First-principles data

Task: estimate the RPBE result for Nb3CP2 (space group P-3m1) (remark: doubtful: it includes the strain energy of another functional's geometry).
Answer: energy of formation -0.53 eV/atom

Q: What does GGA-PBEsol give for Hf2N8Si3Zr (space group P1) (+1% biaxial strain in the (010) plane)?
A: The hole mass (harmonic mean over directions) is 1.379 m_e, the energy relative to the unstrained cell is 1.896 meV/atom and the mean in-plane stress, positive in tension is 2.720 GPa.

Task: estimate the Tersoff (force field) result for an isolated sheet of BN (+3% biaxial strain in its plane).
Answer: energy relative to the unstrained cell 50.78 meV/atom and mean in-plane stress, positive in tension 9.342 N/m

Task: estimate the r²SCAN result for CuF4K2 (space group C2/m).
Answer: largest spin moment on one atom 0.761 μB

Q: What does GGA-PBEsol give for GeSnTe2 (space group Cm)?
A: The volume is 28.3 Å³/atom.

Task: estimate the PET-MAD-S 1.6 (machine-learned potential) result for B2Ru5Ta3 (space group P4/mbm) (-3.6% uniaxial strain along [110]).
Answer: volume 13.0 Å³/atom

Q: What does PET-OMat-S (machine-learned potential) give for AlGaInSb3 (space group Imm2) (-1% biaxial strain in the (100) plane)?
A: The energy relative to the unstrained cell is 1.791 meV/atom and the mean in-plane stress, positive in tension is -0.887 GPa.

In experiments on CdO (Fm-3m), the optical gap is 2.5 eV (direct).
Task: estimate the B3LYP result for wurtzite CdO (space group P63mc).
Answer: calculated band gap 1.44 eV

Task: estimate the GGA-PBE result for B3NiPt6 (space group Cm).
Answer: net moment 0.00 μB/atom

Q: What does PET-OMat-S (machine-learned potential) give for Ru2Ni2CuAl5 (space group P2/m)?
A: The lowest optical phonon at the zone centre (negative if imaginary) is 109.0 cm⁻¹.

Q: What does r²SCAN give for cubic CaO3Ti?
A: The mean electron mass is 0.59 m_e.

Q: What does PET-OMat-S (machine-learned potential) give for CrCuN2Rb (space group P-4m2)?
A: The energy of formation is 0.00 eV/atom.

Task: estimate the PBE+D3(BJ) result for B5GaN4P2 (space group Cm) (at 2 GPa).
Answer: volume 11.4 Å³/atom

When PtSi (Pnma) is measured, the volume is 14.95 Å³/atom (diffraction).
Q: What does PET-MAD-S 1.6 (machine-learned potential) give for PtSi (space group P63mc) (remark: doubtful: it relaxed to a cell whose proportions differ from the given one's by over 8%)?
A: The volume is 19.6 Å³/atom.

Task: estimate the GGA-PBE result for Ge2Si2TiV (space group F222) (+1.6% uniaxial strain along [100]).
Answer: calculated band gap 0.00 eV

Q: What does RPBE give for Mn3Sn (space group P63/mmc) (spins ferromagnetic)?
A: The net moment is 1.26 μB/atom.

Q: What does r²SCAN+D3(BJ) give for antiperovskite Ca3SnO (space group Pm-3m) (+1.2% shear strain between [001] and [110]) (remark: doubtful: the gap is so narrow that the bands may be crossed or inverted)?
A: The calculated band gap is 0.11 eV.

Task: estimate the GGA-PBEsol result for S2SeSn4Te (space group C2/m) (-0.5% biaxial strain in the (100) plane).
Answer: volume 25.8 Å³/atom

Q: What does GGA-PBE give for AgIn (space group P-6m2)?
A: The lowest optical phonon at the zone centre (negative if imaginary) is 64.19 cm⁻¹.

Q: What does PET-OMAD-S (machine-learned potential) give for Ag3In (space group P-6m2)?
A: The bulk modulus is 89 GPa.

Task: estimate the GGA-PBEsol result for B2CoFe (space group P21/m) (+1.5% uniaxial strain along [001]).
Answer: density of states within about 0.2 eV of the Fermi level 0.660 states/eV per atom, spin polarisation near the Fermi level -65.23 %, largest spin moment on one atom 1.036 μB, energy relative to the unstrained cell 1.126 meV/atom and uniaxial stress, positive in tension 3.603 GPa

Q: What does SevenNet-0 (machine-learned potential) give for PdPt3Si4 (space group Pm)?
A: The volume is 15.3 Å³/atom.

Task: estimate the AM05 result for Si4TaTi (space group F222) (+1.5% uniaxial strain along [100]).
Answer: density of states within about 0.2 eV of the Fermi level 0.253 states/eV per atom

Q: What does PET-OMat-S (machine-learned potential) give for In2GaAl3As6 (space group P3m1)?
A: The bulk modulus is 58 GPa.

Task: estimate the GGA-PBE result for AgLuO2 (space group R-3m).
Answer: volume 14.2 Å³/atom

Q: What does HSE06@PBE give for GaInS2 (space group P-6m2)?
A: The calculated band gap is 1.78 eV.

Q: What does rev-vdW-DF2 give for NbS2Se2Sn (space group P3m1)?
A: The volume is 22.8 Å³/atom.

Q: What does GGA-PBEsol give for MnB2 (space group P6/mmm) (+2.25% biaxial strain in the (0001) plane, other dimensions held)?
A: The mean distance to the nearest neighbour is 1.937 Å, the shortest distance from Mn to its first shell of neighbours is 2.282 Å and the longest distance from Mn to its first shell of neighbours is 2.282 Å.

Task: estimate the GFN1-xTB (tight binding) result for Ag2ClI (space group R-3m).
Answer: elastic constant C13 49.36 GPa, elastic constant C33 55.32 GPa, elastic constant C44 17.70 GPa, Poisson's ratio (Hill average) 0.397, longitudinal speed of sound in a polycrystal 3.398 km/s and transverse speed of sound in a polycrystal 1.406 km/s

Q: What does GGA-PBEsol give for Cd3Mn3O8 (space group C2/m) (-0.75% uniaxial strain along [010])?
A: The longest distance from O to its first shell of neighbours is 2.272 Å and the mean transverse strain is 0.188 %.

Task: estimate the GGA-PBE result for FeTi (space group Pm-3m) (+2.4% biaxial strain in the (001) plane).
Answer: mean Fermi velocity 4.129 10⁵ m/s, energy relative to the unstrained cell 19.68 meV/atom and mean in-plane stress, positive in tension 9.695 GPa

Task: estimate the GGA-PBE result for AuO6ScSn2 (space group Pmm2) (remark: doubtful).
Answer: hole mass (harmonic mean over directions) 2.135 m_e